Calculated properties

Compound  Symmetry  lab value  Method  Computed energy gap [eV]
tetragonal CdZn3Se4  P-4m2, tetragonal  CdZn3Se4 (alloy, F-43m): band gap = 2.46 eV (film, 15 K, photoluminescence)  HSE  2.1